We ran r2SCAN meta-GGA on HfO (hafnium(II) oxide) [P-62m, hexagonal] and found that its cell volume per atom is 12.4 Å³ per atom. When UCr<sub>4</sub>C<sub>4</sub> [I4/m, tetragonal] is calculated with DFT (PBEsol), the cell volume per atom is 10.2 Å³ per atom. We ran DFT (PBEsol) on Rb<sub>2</sub>NbI<sub>6</sub> [Fm-3m, cubic] and found that its cell volume per atom is 39.4 Å³ per atom. We ran DFT (PBEsol) on alpha-AgGaO2 [R-3m] and found that its cell volume per atom is 11.9 Å³ per atom. Experiment gives AgGaO2 (Pna21) a volume of 13.59 Å³/atom (293 K, diffraction). We ran DFT (PBEsol) on Fe<sub>5</sub>PtPdNi [Immm, orthorhombic] and found that its cell volume per atom is 12.2 Å³ per atom. We ran r2SCAN meta-GGA on Mo<sub>3</sub>Fe [Pm-3n, cubic] and found that its cell volume per atom is 14.7 Å³ per atom. We ran PET-OMat-S (machine-learned potential) on LaErNi4Ga2 [P-6m2] and found that its cell volume per atom is 17.2 Å³ per atom. We ran DFT (PBEsol) on Ag2AlCl6Na [R3, #146] (+2.4% biaxial strain in the (10-10) plane) and found that its cell volume per atom is 22.3 Å³ per atom. When Sr<sub>2</sub>FeTaO<sub>6</sub> [P4/mmm, tetragonal] (biaxial ε<sub>∥</sub> = +3%, (001) plane) is calculated with vdW-DF-cx (remark: doubtful), the cell volume per atom is 12.8 Å³ per atom. Measurements on unstrained Sr2FeTaO6 (P21/c) find a volume of 12.57 Å³/atom (diffraction). When HfTa<sub>2</sub>Mn<sub>3</sub> [P4/mmm, tetragonal] is calculated with DFT (PBEsol), the cell volume per atom is 14.3 Å³ per atom. When SrPbHf<sub>2</sub>O<sub>6</sub> [Imm2, orthorhombic] (biaxial ε<sub>∥</sub> = -1.5%, (100) plane) is calculated with r2SCAN meta-GGA, the cell volume per atom is 13.4 Å³ per atom. When CaMg<sub>2</sub>CdSe<sub>4</sub> [Fmmm, orthorhombic] is calculated with HSE06 hybrid DFT, the cell volume per atom is 22.7 Å³ per atom. When H<sub>4</sub>MnO<sub>2</sub>Cl<sub>2</sub> [C2/m, monoclinic] is calculated with CHGNet 0.3.0 (machine-learned potential) (remark: not the ground state; doubtful: it relaxed to a cell whose proportions differ from the given one's by over 8%), the cell volume per atom is 14.4 Å³ per atom. Experimentally, H4MnO2Cl2 (C2/m) has a volume of 13.22 Å³/atom (diffraction). When NaCl-type tin(II) selenide (at 2 gigapascals) is calculated with DFT (PBEsol), the cell volume per atom is 25.4 Å³ per atom. Experimentally, SnSe (Fm-3m) at ambient pressure has a volume of 27.27 Å³/atom (diffraction). We ran HSE06 hybrid DFT on ordered Ta<sub>0.5</sub>Nb<sub>0.5</sub>WCo<sub>4</sub> [P3m1, trigonal] and found that its cell volume per atom is 11.9 Å³ per atom. When Cr3Cu [Cmmm] is calculated with DFT (PBEsol), the cell volume per atom is 11.2 Å³ per atom. We ran SevenNet-0 (machine-learned potential) on ordered Ba<sub>0.25</sub>Ca<sub>0.75</sub>O [Cmmm, orthorhombic] (at 4.5 gigapascals) and found that its cell volume per atom is 15.4 Å³ per atom. We ran r2SCAN meta-GGA on BaCaBi [P4/nmm, tetragonal] and found that its cell volume per atom is 39.4 Å³ per atom. When BeZn<sub>3</sub>TeS<sub>3</sub> [R3m, rhombohedral] is calculated with LDA+U, the cell volume per atom is 18.7 Å³ per atom. We ran DFT (PBEsol) on YCuNiGe<sub>2</sub> [I-4m2, tetragonal] and found that its cell volume per atom is 16.0 Å³ per atom. When AlBiS [Cmc21] (-2% biaxial strain in the (001) plane) is calculated with SOGGA, the cell volume per atom is 25.5 Å³ per atom. When V3Mn4Si [R-3m] (+1% uniaxial strain along [1-100]) is calculated with DFT (PBEsol), the cell volume per atom is 11.3 Å³ per atom. When InBi (indium monobismuthide) [P-6m2, hexagonal] (-1% uniaxial strain parallel to [0001]) is calculated with TM (remark: doubtful: it relaxed to a cell whose proportions differ from the given one's by over 8%), the cell volume per atom is 27.7 Å³ per atom. As measured, unstrained InBi (P4/nmm) has a volume of 29.88 Å³/atom (diffraction). When Ti<sub>4</sub>NiAu<sub>3</sub> [P4/mmm, tetragonal] is calculated with r2SCAN meta-GGA, the cell volume per atom is 15.9 Å³ per atom.